DFT results

[RPBE] pyrite-type silicon diphosphide: formation energy = -0.08 eV per atom
[SCAN] Ag5IO6 (silver orthoperiodate) [R-3c, no. 167]: cell volume per atom = 13.6 Å³/atom; vs observed: volume 13.63 Å³/atom (diffraction)
[MS2] Na2Ti2As2O [I4/mmm]: formation energy = -1.33 eV per atom
[PBE+D3] B20 chromium monosilicide: formation energy = -0.39 eV per atom; vs observed: formation enthalpy -15 kcal/mol, or -0.325 eV/atom (298 K)
[optB86b-vdW] GaV4S8 [F-43m, no. 216]: net magnetization = 0.08 Bohr magnetons per atom; vs observed: saturation moment per atom 0.062 μB
[r2SCAN+D4] NdFeO3 [Pnma] (remark: 4f moments left out): spin moment of iron = 3.80 μ_B; vs observed: ordered moment 4.57 μB (for Fe, 43 K)
[HSEsol] zinc-blende gallium phosphide [F-43m, no. 216] (remark: without LO-TO splitting): highest-frequency Γ mode without LO–TO splitting = 371 1/cm; vs observed: highest zone-centre phonon 364.8 cm⁻¹ (far-infrared ellipsometry)
[GGA-PBE] K2CuIn3Se6 [C2/c, no. 15]: formation energy = -0.76 eV per atom
[r2SCAN+rVV10] Ce7Ni3 [P63mc] (remark: it relaxed far from the starting structure): lattice parameter along the a axis = 9.372 angstrom, c-axis length = 5.924 angstrom
[HSEsol] C15 LaRh2: lattice parameter along the a axis = 7.547 angstrom; vs observed: a = 7.647 Å (diffraction)
[revPBE+D3] Yb (ytterbium) [Fm-3m, no. 225]: lattice parameter along the a axis = 5.094 angstrom; vs observed: a = 5.46 Å (fcc, 298 K)
[RPBE] skutterudite LaRu4P12: isotropic shear modulus = 97.3 GPa, polycrystalline Young's modulus E = 241 GPa, isotropic Poisson ratio ν = 0.241, single-crystal elastic constant C11 = 279 GPa, single-crystal elastic constant C12 = 93.5 GPa, single-crystal elastic constant C13 = 93.5 GPa
[r2SCAN+rVV10] L12 ScAl3 [Pm-3m]: cohesive energy = 4.35 eV per atom
[evGW0] Rb2TeI6 (rubidium hexaiodotellurate) [Fm-3m, no. 225], geometry from r2SCAN plus rVV10 nonlocal correlation: calculated bandgap energy = 2.31 eV; vs observed: Rb2TeI6 (P4/mnc): optical gap 1.43 eV (optical)
[PBE+U] LuMnO3 [P63cm]: net magnetization = 0.27 Bohr magnetons per atom
[rev-vdW-DF2] cubic boron nitride (remark: without LO-TO splitting): highest-frequency Γ mode without LO–TO splitting = 1032 1/cm; vs observed: highest zone-centre phonon 1056 cm⁻¹ (zinc blende (cubic), Raman scattering)